Simulation summary

With HSE06+D3(BJ), we obtain for a (101)-oriented bismuth oxyselenide surface (space group #139) (7.4 Å thick) a calculated Eg (direct) of 2.597 eV.
With GGA-PBEsol, we obtain for a Pt_Co center in Co-Ni-Al compound CoNiAl2 (space group #123) (dopant: Pt, 12.5%) a unit-cell parameter a of 2.838 Å, a unit-cell parameter c of 5.817 Å, a mean distance between the dopant and its 8 nearest neighbours of 2.542 Å and a volume change per atom of 1.869 %.
Calculations on the (010) surface of ZrTiNbN3 (space group Imm2) (8.8 Å film) with GGA-PBE yield a near-Fermi-level density of states (DOS, window half-width ≈ 0.2 eV) of 0.489 states/eV per atom.
With GGA-PBEsol, we obtain for iron nickel telluride (FeNiTe2) (space group #164) (remark: doubtful) a formation enthalpy of -0.1 eV atom⁻¹.
With PBE+D3(BJ), we obtain for the (0001) surface plane of indium aluminum telluride (InAlTe3) (space group #148) (6.5 Å thick) an ionization potential of 5.1 eV.
Calculations on MoO12Te2W (space group #123) with GGA-PBEsol (remark: doubtful: the cell and its end members may not have kept one structure) yield an E_mix (ref. W3MoO12 and Te3MoO12, both P4/mmm) of -28.61 meV per atom.
Calculations on ruthenium cobalt silicide (RuCoSi2) (space group #4) with GGA-PBE yield a unit-cell parameter a of 4.608 Å, a lattice constant b of 4.611 Å, a unit-cell parameter c of 4.612 Å, a crystal density of 7.328 g cm⁻³, a nearest-neighbor distance averaged over all atoms of 2.343 Å and an angle β between the conventional lattice vectors a and c of 90.34 deg.
With GGA-PBEsol, we obtain for a Li_Si[0] center in lithium rhodium silicide (LiRh2Si2) (space group #127) (supercell of 30 atoms) a near-Fermi-level density of states (DOS, window half-width ≈ 0.4 eV) of 0.247 states/eV per atom.
Calculations on a sheet of BiSbBr6 with DFT-LDA yield an ionization potential of 6.8 eV.
With r²SCAN, we obtain for a Ge_Ga center (next to 1 N and 3 P) in Al2Ga4NP5 (space group #5) (dopant: Ge, 8.33%) a unit-cell parameter a of 5.322 Å, a lattice constant b of 15.70 Å, a unit-cell parameter c of 5.309 Å, a mean distance between the dopant and its 4 nearest neighbours of 2.289 Å and a volume change per atom of 0.457 %.
With r²SCAN, we obtain for N8Si3Sn3 (space group #6) a cell volume per atom of 13 A^3/atom.
Calculations on Si substituting for Ge in Pd4Al3Ge (space group R3) (1 in 4) with r²SCAN (remark: doubtful: it includes the strain energy of another functional's geometry) yield a substitution energy of -0.4 eV.
Calculations on a Zn_Ga center in a sheet of aluminum gallium chloride (AlGaCl6) (substitution level 1/4) with GGA-PBEsol yield an E_vac − EF of 7.7 eV.
Calculations on zirconium ruthenium vanadium silicide (Zr3Ru3VSi2) (space group #189) with PET-MAD-S 1.6 (machine-learned potential) (remark: doubtful: the cell and its end members may not have kept one structure) yield an E_mix (ref. ZrRuSi and ZrRuV, both P-62m) of -41.67 meV per atom.
Experiment gives Co (Fm-3m) a mean surface energy of 2.282 J/m² (high temperature, near melting point). With WC, we obtain for a (111)-oriented cobalt surface (space group #225) (4.0 Å thick) (remark: doubtful: it includes the strain energy of another functional's geometry) a γ_surf of 2.4 J/m^2.
Calculations on potassium sodium chloride (K2NaCl3) (space group #164) (biaxially strained by -1.2% in the (0001) plane ({111} in cubic notation)) with HSE yield a calculated largest gap near EF of 6.351 eV and a calculated energy of the lowest unoccupied state relative to the highest occupied state of 6.351 eV.
Calculations on the (11-20) surface of TiMoC2 (space group R-3m) (7.6 Å film) with DFT-LDA yield a near-Fermi-level density of states (DOS, window half-width ≈ 0.2 eV) of 0.605 states/eV per atom.
Calculations on a (110) film of ScAlN2 (about 8 Å thick ({100} on the underlying cubic axes), with Ga for the outermost Sc) with RPBE yield an ionization potential of 4.7 eV.
Calculations on a (10-10)-oriented slab of hafnium (thickness ~11 Å, Ta replacing the outermost Hf atoms) with GGA-PBE yield a near-Fermi-level density of states (DOS, window half-width ≈ 0.2 eV) of 1.462 states/eV per atom.
Calculations on Ge substituting for Al (next to 2 Ag, 6 Al and 4 Cu) in AgCuAl2 (space group P2/m) (under +2.4% of biaxial strain in the (001) plane (on the ordered crystal's own axes), 12.5% Ge) with GGA-PBE yield a unit-cell parameter a of 4.741 Å, a lattice constant b of 2.969 Å, a unit-cell parameter c of 4.869 Å, a mean distance between the dopant and its 12 nearest neighbours of 2.860 Å and a volume change per atom of 0.548 %.
When SrZn2Sb2 (P-3m1) is measured, a = 4.503, c = 7.721 Å (polycrystal). Calculations on SrZn2Sb2 (space group P-3m1) with GGA-PBEsol yield a unit-cell parameter a of 4.482 Å, a unit-cell parameter c of 7.606 Å, a crystal density of 5.796 g cm⁻³, a nearest-neighbor distance averaged over all atoms of 2.810 Å and a separation of the closest pair of atoms of 2.687 Å.
Calculations on BaCaHfO6Zr (space group #216) with GGA-PBEsol yield an ω_max(Γ) of the simulation cell of 850.8 cm⁻¹.
With GGA-PBEsol, we obtain for C2GeSi (space group #157) an ω_max(Γ) of the simulation cell of 906.3 cm⁻¹ and an E_mix (ref. GeC and SiC, both P-6m2) of -6.683 meV per atom.
Calculations on a 2D form of zirconium ditelluride (space group #164) (thickness of 3 layers) with PBE+rVV10L yield an E_vac − EF of 4.9 eV.
Calculations on the (100) surface of Pb6S3SeTe2 (space group C2/m) (19.8 Å film) with GGA-PBE yield a γ_surf of 0.3 J/m^2.
With DFT-LDA, we obtain for the Ba-Ca-Al-Ga compound BaCaAl2Ga6 (space group #21) (remark: doubtful: it includes the strain energy of another functional's geometry) an E_mix (ref. BaCaAl8 and BaCaGa8, both Cmmm) of -26.18 meV per atom.
Calculations on a 2D form of NbS5SeW2 (space group #8) (thickness of 2 layers) with PBE+D3(BJ) yield a nearest-neighbor distance averaged over all atoms of 2.425 Å, a vertical height h between the lowest and highest atoms of 9.301 Å and an avg. interlayer spacing of 5.991 Å.
Calculations on the (010) surface plane of scandium indium nitride (ScInN2) (space group #12) (6.5 Å thick) with vdW-DF2 yield an ionization potential of 4.5 eV.
With GGA-PBEsol, we obtain for the (100) surface plane of Ni-Fe compound NiFe (space group #5) (6.0 Å thick) an E_vac − EF of 5.0 eV.
In experiments on the (111) surface of Al (Fm-3m), the work function is 4.26 eV ((111) face). Calculations on a (111)-oriented fcc aluminum surface (14.0 Å thick) with GGA-PBEsol yield an E_vac − EF of 4.1 eV.
In the lab, bulk MgTe (β, wurtzite, P63mc) shows a band gap of 3.49 eV (direct). Calculations on the (11-20) surface of wurtzite MgTe (space group P63mc) (11.4 Å film) with GGA-PBEsol yield a calculated Eg (direct) of 2.622 eV.
With PBE+D3(BJ), we obtain for molybdenum rhenium sulfide (Mo3ReS8) (space group #25) a unit-cell parameter a of 3.134 Å, a lattice constant b of 12.05 Å and a unit-cell parameter c of 5.450 Å.